WC predicts that CaAlIn [I4/mmm] has a density of states within about 0.2 eV of the Fermi level of 0.521 states/eV per atom. r2SCAN meta-GGA predicts that Fe7Co [R-3m] has a density of states within about 0.2 eV of the Fermi level of 0.589 states/eV per atom, a spin polarisation near the Fermi level of -57.47 % and a largest spin moment on one atom of 2.873 μB. r²SCAN+rVV10 predicts that nickel disilicide [Fm3̄m, no. 225] (+3% uniaxial strain along [110]) has a density of states within about 0.2 eV of the Fermi level of 0.270 states/eV per atom, a mean Fermi velocity of 6.566 10⁵ m/s, a Drude plasma energy (mean over directions) of 5.416 eV, a resistivity times mean free path, ρλ (mean over directions) of 13.65 10⁻¹⁶ Ω m², an energy relative to the unstrained cell of 4.949 meV/atom and a uniaxial stress, positive in tension of 4.365 GPa. As measured, unstrained NiSi2 (Fm-3m) has a plasma energy of 4.6 eV (Drude fit to optical constants). HISS gives hexagonal iron germanide [P6/mmm, no. 191] a density of states within about 0.2 eV of the Fermi level of 0.256 states/eV per atom, a spin polarisation near the Fermi level of 11.36 % and a largest spin moment on one atom of 2.995 μB. Measurements on it find an ordered moment of 1.67 μB (hexagonal, for Fe, 4.2 K). HSEsol predicts that Cu₄BP [P4/mmm, no. 123] has a density of states within about 0.2 eV of the Fermi level of 0.332 states/eV per atom. DFT (PBEsol) predicts that Al4Pt2GaSi [P-6m2] has a density of states within about 0.2 eV of the Fermi level of 0.280 states/eV per atom. r²SCAN+rVV10 gives C54 titanium disilicide (-0.8% biaxial strain in the (100) plane) a density of states within about 0.2 eV of the Fermi level of 0.335 states/eV per atom, an energy relative to the unstrained cell of 2.450 meV/atom and a mean in-plane stress, positive in tension of -3.269 GPa. DFT (PBEsol) gives ZrVW [Imma] a density of states within about 0.2 eV of the Fermi level of 1.155 states/eV per atom, a Drude plasma energy (mean over directions) of 4.049 eV and a resistivity times mean free path, ρλ (mean over directions) of 10.13 10⁻¹⁶ Ω m². WC gives Zr₄RhCu [Cmmm, no. 65] a density of states within about 0.2 eV of the Fermi level of 0.582 states/eV per atom. HSEsol predicts that Zr₃AlC [Pm3̄m, no. 221] has a density of states within about 0.2 eV of the Fermi level of 0.333 states/eV per atom. vdW-DF-cx gives SrAg₅ [F4̄3m, no. 216] (on the lattice of LaAg5) a density of states within about 0.2 eV of the Fermi level of 0.503 states/eV per atom. DFT-LDA predicts that Y₃Ag₂Al [P3̄m1, no. 164] has a density of states within about 0.2 eV of the Fermi level of 0.744 states/eV per atom.